Pr2SiO4(CN2) (P-1) by r2SCANh, of the electrons alone, at long wavelengths -> birefringence 0.254, refractive index n 1.903
InScS$_{3}$ (I4$_{1}$/amd) by r2SCAN, of the electrons alone, at long wavelengths -> birefringence 0.016, refractive index n 2.510
Bi2Te2O5(TeO3)2 (P21/c) by HSE06, of the electrons alone, at long wavelengths -> birefringence 0.046, refractive index n 2.130 [experiment: Bi2Te2O5(TeO3)2 (chekhovichite, P21): refractive index 2.5 (at 589 nm, middle principal value)]
ilmenite-type magnesium metagermanate (R$\bar{3}$) by r2SCAN+U, of the electrons alone, at long wavelengths -> birefringence 0.081, refractive index n 1.838 [experiment: MgGeO3 (phase not stated): refractive index 1.755 (at 589 nm, middle principal value)]
Cu2ZnGeTeS3 (P1) by r2SCAN, of the electrons alone, at long wavelengths -> birefringence 0.065, refractive index n 3.130
In$_{2}$BaSb$_{4}$ (Pnma) by r2SCAN, of the electrons alone, at long wavelengths -> birefringence 1.303, refractive index n 4.444
orthorhombic dysprosium orthoaluminate by PBE0, of the electrons alone, at long wavelengths -> birefringence 0.028, refractive index n 1.929
Li$_{2}$SiO$_{3}$ (dilithium metasilicate) (Cmc2$_{1}$) by PBE0, of the electrons alone, at long wavelengths -> birefringence 0.021, refractive index n 1.584 [experiment: refractive index 1.604 (greatest principal value)]
CdSiP2 (I-42d) by HSE06, of the electrons alone, at long wavelengths -> birefringence 0.045, refractive index n 2.998 [experiment: size of the birefringence 0.05 (chalcopyrite, single crystal, approximate), refractive index 3.11 (at 1064 nm, along c, quoted index for the pump beam)]
SrP$_{2}$O$_{6}$ (strontium metaphosphate) (P2$_{1}$/c) by r2SCAN0, of the electrons alone, at long wavelengths -> birefringence 0.019, refractive index n 1.542 [experiment: SrP2O6 (amorphous): refractive index 1.5591 (at 546.06 nm, melt-quenched glass)]
SrMgF$_{4}$ (strontium magnesium tetrafluoride) (Cmc2$_{1}$) by r2SCAN, of the electrons alone, at long wavelengths -> birefringence 0.024, refractive index n 1.452
Ga$_{4}$Ba$_{3}$O$_{9}$ (P$\bar{1}$) by r2SCAN0, of the electrons alone, at long wavelengths -> birefringence 0.016, refractive index n 1.726